Computed values

Formula; Symmetry; Case; experiment; Functional; Cell volume per atom [Å³/atom]
Ta3VN4O4; #8; -; -; SevenNet-l3i5+D3(BJ) (machine-learned potential); 13.3
monoclinic ZrO2; -; -; volume = 11.88 Å³/atom (diffraction); PBE; 12.0
ScAlN2; #123; -2% uniaxial deformation along [100]; -; PBEsol; 9.8
monteponite (CdO); -; -; volume = 12.94 Å³/atom (diffraction); PBEsol; 13.1
NbMoSe4; #8; +1.5% uniaxial deformation along [100]; -; rev-vdW-DF2; 21.1
Sr2FeVO6; #123; -; -; MACE-MPA-0 (machine-learned potential); 12.2
In2AlAs2Sb; Imm2; -3% uniaxial strain along [001]; -; PBEsol; 28.2
MgZnO2; #31; (001) plane strained biaxially by +0.8%; -; AM05; 12.1
Cd2STe; #156; -; -; Stillinger-Weber (force field); 29.1
SnSi4C5; R3m; +1% biaxial strain in the (10-10) plane; -; GFN1-xTB (tight binding); 11.8
Zr2Rh4AlSb; #166; (0001) plane strained biaxially by -1%; -; r2SCAN; 16.4
Si7Ge3Sn4; Imm2; +0.5% uniaxial strain along [010]; -; GFN1-xTB (tight binding); 25.2